Computed values

When intermetallic Fe5Co4Ni in Cmmm, No. 65 (+0.8% biaxial strain in the (001) plane) is calculated with RPBE, the magnetization M is 2.1 μ_B/atom. When unstrained Fe5Co4Ni (alloy, Im-3m) is measured, the saturation moment per atom is 2.126 μB (300 K, VSM saturation at room temperature). We ran DFT-PBEsol on intermetallic MnPt5Ni6 in P4/mmm, No. 123 (remark: doubtful) and found that its magnetization M is 0.7 μ_B/atom. We ran DFT-PBE on intermetallic MnFeCoNi5 in Pmm2, No. 25 and found that its magnetization M is 1.3 μ_B/atom. When intermetallic Ni2MnTl in Fm-3m, No. 225 is calculated with WC, the magnetization M is 1.1 μ_B/atom.